Computed values

Crystal  Space group  Case  experiment  Method  Remark  Result
γ-Nb4N3  I4/mmm  +3% biaxial strain in the (100) plane, other dimensions held  -  PET-OMat-S (machine-learned potential)  -  total energy per atom referenced to zero strain 39.99 meV/atom; mean in-plane stress (negative in compression) 15.88 GPa
Ca3NF3  Pm-3m, no. 221  -  -  DFT-PBEsol  -  lowest q = 0 optical phonon frequency ν_opt (minus sign if imaginary) 140.6 cm⁻¹
InAl2GaSe6  -  sheet  -  GLLB-SC  -  theoretical bandgap energy 1.11 eV
Mg2PbSeTe2  Imm2, no. 44  -  -  mBJ  -  electron band mass 0.75 m₀
Pt4GeSi  Pmc21  -  -  DFT-PBEsol  -  density of electronic states g(E) within roughly 0.4 eV on either side of the Fermi level 0.212 states/eV per atom
ScGdSi4  I-4m2, no. 119  lattice fixed to that of GdYSi4  -  DFT (r2SCAN)  -  density of electronic states g(E) within roughly 0.2 eV on either side of the Fermi level 0.410 states/eV per atom; spin polarisation in the vicinity of the Fermi level -0.08 %; largest on-site spin moment 6.788 μ_B
rutile TiO2  P42/mnm, no. 136  +1% isotropic strain within the (001) plane  -  DFT (LDA)  -  total energy per atom referenced to zero strain 2.252 meV/atom; mean in-plane stress (negative in compression) 3.898 GPa
MnSiO3  R3c, no. 161  external pressure of 2.5 GPa  MnSiO3 (P-1) at ambient pressure: volume 11.60 Å³/atom (diffraction)  MACE-MPA-0 (machine-learned potential)  -  average volume per atom 9.0 Å³ per atom
ReSTe  P-6m2, no. 187  external pressure of 6 GPa  -  PBE+D3(BJ)  doubtful  largest on-site spin moment 0.420 μ_B
Cd4SbB3O10  Cm, no. 8  -2% isotropic strain within the (010) plane  -  DFT-PBE  -  cell parameter a 7.873 Å; unit-cell parameter b 16.48 Å; cell length c 3.502 Å; volumetric mass density 5.675 g/cc; average nearest-neighbor distance ⟨dNN⟩ 1.650 Å; d_min(O–first shell) 1.379 Å
InAl3Cd2Se8  C2, no. 5  -  -  DFT-PBEsol  -  electron band mass 0.16 m₀
TiSiTaC3  C2221, no. 20  -  -  PET-OMAD-S (machine-learned potential)  -  formation energy -0.02 eV atom⁻¹
VCrSr2O6  Fm-3m, no. 225  -  -  DFT (r2SCAN)  -  net magnetization 0.00 μB per atom
Nb2Ti3CN4  R3m, no. 160  ε_[0001] = +2%, uniaxial  -  DFT-PBEsol  -  density of electronic states g(E) within roughly 0.2 eV on either side of the Fermi level 0.351 states/eV per atom; total energy per atom referenced to zero strain 4.589 meV/atom; uniaxial stress (tension positive) 7.723 GPa
MoTe2  -  sheet  -  DFT-PBEsol  -  average nearest-neighbor distance ⟨dNN⟩ 2.713 Å; distance between the outermost atomic planes 3.617 Å; cell parameter a 3.502 Å; average nearest-neighbor distance at the 3-coordinate Te site 2.713 Å
PbSi3C2Ge2  P3m1, no. 156  -  -  DFT (r2SCAN)  -  density of electronic states g(E) within roughly 0.2 eV on either side of the Fermi level 0.157 states/eV per atom
WTe2  -  sheet, -0.75% biaxial strain in its plane  -  DFT-PBE  -  average nearest-neighbor distance ⟨dNN⟩ 2.739 Å; distance between the outermost atomic planes 3.657 Å; d_min(W–first shell) 2.739 Å; d_max from W to its first coordination shell 2.739 Å
hexagonal close-packed Pb  -  -  Pb (Fm-3m): Poisson's ratio 0.44 (cast), longitudinal speed of sound 1960 m/s, or 1.96 km/s (298 K, rolled), transverse speed of sound 700 m/s (293 K); Pb (phase not stated): Debye temperature 88 K (14 to 573 K, calorimetric, fit over the temperature range)  PET-MAD-S 1.6 (machine-learned potential)  -  elastic constant C44 2.61 GPa; Poisson's ratio (Voigt–Reuss–Hill average) 0.436; polycrystalline longitudinal sound velocity 2.111 km/s; polycrystalline transverse sound velocity 0.710 km/s; Debye temperature from elastic constants 76.26 K
B-α SnCsI3  -  under uniaxial strain of +2.4% in the [111] direction, other dimensions fixed  -  WC  -  theoretical bandgap energy 0.25 eV
K2SeBr6  Fm-3m, no. 225  +1.5% isotropic strain within the (001) plane  -  DFT-PBEsol  -  total energy per atom referenced to zero strain 0.748 meV/atom; mean in-plane stress (negative in compression) 0.268 GPa
CdMgSSe  Pmm2, no. 25  -  -  DFT-PBE  -  theoretical bandgap energy 1.68 eV
Cs2SiF6  Fm-3m, no. 225  lattice fixed to that of Cs2GeF6  unstrained Cs2SiF6 (Fm-3m): refractive index 1.3847 (at 589 nm)  DFT-PBEsol  -  lowest q = 0 optical phonon frequency ν_opt (minus sign if imaginary) 55.74 cm⁻¹; mean clamped-ion dielectric constant 2.015; polarization-averaged long-wavelength refractive index 1.419; optical birefringence (extraordinary minus ordinary) 0.000
hcp Ru  -  -1.6% isotropic strain within the (10-10) plane  unstrained Ru (P63/mmc): volume 13.57 Å³/atom (diffraction)  EAM (force field)  -  average volume per atom 13.4 Å³ per atom
MoWS2Se2  P3m1, no. 156  -2.4% isotropic strain within the (0001) plane  -  SevenNet-l3i5+D3(BJ) (machine-learned potential)  without LO-TO splitting  ω_max(Γ) 430 cm⁻¹
ZnMgO2  R3m, no. 160  +2.4% isotropic strain within the (0001) plane  -  DFT (LDA)  doubtful  direction-averaged hole mass mh (harmonic mean) 0.707 m₀
La2TaSbO8  Cm  -1% biaxial strain in the (010) plane  -  DFT-PBEsol  -  cell parameter a 14.49 Å; unit-cell parameter b 3.979 Å; cell length c 5.538 Å; volumetric mass density 7.367 g/cc; average nearest-neighbor distance ⟨dNN⟩ 2.021 Å; d_min(O–first shell) 1.883 Å
Ga3AlP3As  Cm  -1.5% biaxial strain in the (010) plane  -  MACE-MPA-0 (machine-learned potential)  -  average volume per atom 21.1 Å³ per atom
Ni8GeSi7  Pm, no. 6  ε_[100] = +1.5%, uniaxial  -  DFT-PBEsol  doubtful  total energy per atom referenced to zero strain 1.485 meV/atom
HfTe2I2  -  sheet  -  DFT (r2SCAN)  -  ionization potential (IP) 5.51 eV
Zr2PbBaO6  P4/mmm, no. 123  ε_[001] = -0.8%, uniaxial  -  DFT-PBEsol  -  total energy per atom referenced to zero strain 0.885 meV/atom; uniaxial stress (tension positive) -2.401 GPa
Al8AsPSb6  Amm2, no. 38  [001]–[100] shear strain: +3.6%  -  hybrid DFT (HSE06)  -  theoretical minimum direct band gap 1.400 eV
Y2HfTiO7  Cm  -  -  DFT-PBEsol  -  average volume per atom 15.3 Å³ per atom